beta-MnSe: calculated and measured properties

Volume: calculated: PBE 24.42 Å³/atom; r2SCAN+rVV10 24.51 Å³/atom; r2SCAN 24.91 Å³/atom; SevenNet-l3i5 (machine-learned potential) 26.22 Å³/atom; PBEsol 24.57 Å³/atom; HSE06 25.76 Å³/atom | measured: 24.64 Å³/atom (diffraction)
Néel temperature: calculated: r2SCAN 94 K | measured: 110 K (zincblende)
Curie-Weiss temperature: calculated: r2SCAN -708 K | measured: -444 K (β, zincblende)
Lattice constant a: calculated: r2SCAN 5.923 Å | measured: 5.88 Å (β, zinc blende); 5.902 Å (β, zinc blende, 298 K)